niobium carbide Nb2C (P-3m1, No. 164) by HSE03 => computed band gap 0.00 eV [expt.: NbC0.5 (alloy, orthorhombic): band gap = 0 eV (a metal, no gap)]
half-Heusler TiPtGe (F-43m, No. 216), biaxially strained by +3% in the (110) plane by HSE06 => computed band gap 1.31 eV
ordered Ge0.25Sn0.625Si0.125 (Cmm2, No. 35), biaxially strained by +1.5% in the (001) plane by MS2 => computed band gap 0.00 eV
K2TeCl4 (I4/mmm, No. 139) by WC => computed band gap 1.89 eV
Rb2K3AuO2Te (Pmm2, No. 25), in the unit cell of Rb2K3AgO2Te by r2SCAN+D4 => computed band gap 1.50 eV
Au3Ag2 (C2/m), +1.2% biaxial strain in the (001) plane by MGGAC => computed band gap 0.00 eV
SrNbSbO6 (Cm, No. 8), in the unit cell of BaNbSbO6 by DD-r2SCANH => computed band gap 5.82 eV
Rh-Ir compound Rh3Ir (Pm-3m, No. 221) by r2SCAN+SOC => computed band gap 0.00 eV
Cu-Y-In compound CuYIn (P63/mmc, No. 194) by HISS => computed band gap 0.00 eV
Al6PAs5 (C222, No. 21), biaxially strained by +1.5% in the (001) plane by DD-r2SCANH => computed band gap 2.11 eV
WP2 (Cmc21), +2% biaxial strain in the (001) plane by GGA-PBEsol => computed band gap 0.00 eV [expt.: unstrained WP2 (Cmc21): band gap = 0 eV (a metal, no gap)]
Cs2SrZn2SeS3 (Cm) by TASK => computed band gap 3.91 eV
barium zinc oxide BaZnO2 (Cmcm, No. 63), biaxially strained by +3% in the (010) plane by HSE06 => computed band gap 3.69 eV
Ru-Rh-Al compound RuRh3Al4 (Pmmm, No. 47) by optB88-vdW => computed band gap 0.00 eV
KCu3SSe (P3m1, No. 156) by HSE03 => computed band gap 2.29 eV
rubidium thallium niobium selenide RbTl2NbSe4 (I-42m, No. 121), under 3 GPa by r2SCAN+rVV10 => computed band gap 1.72 eV
famatinite Cu3SbS4, under uniaxial strain of -1% in the [100] direction by mBEEF => computed band gap 0.00 eV [expt.: unstrained Cu3SbS4 (famatinite, I-42m): band gap = 0.74 eV (298 K)]
SbB3O6 (C2, No. 5) by PBE0 => computed band gap 6.03 eV
titanium nickel antimonide TiNiSb (P63mc, No. 186) by GGA-PBEsol => computed band gap 0.00 eV
Zr2Sn (I4/mcm) by GGA-PBEsol => computed band gap 0.00 eV
chromium silicide CrSi2 (Fddd, No. 70) by HSEsol => computed band gap 0.79 eV [expt.: CrSi2 (P6222): band gap = 0.36 eV (single crystal, indirect, optical)]
Y-Ag-Al compound YAg2Al (P63/mmc, No. 194), in the unit cell of YPd2Al by HSEsol+SOC => computed band gap 0.00 eV
Al4S4TeSe (Cm), -4.5% biaxial strain in the (100) plane, other dimensions held by HSEsol => computed band gap 0.96 eV
Zr2CoNi (P21/m), -1% biaxial strain in the (001) plane by HSE06 => computed band gap 0.00 eV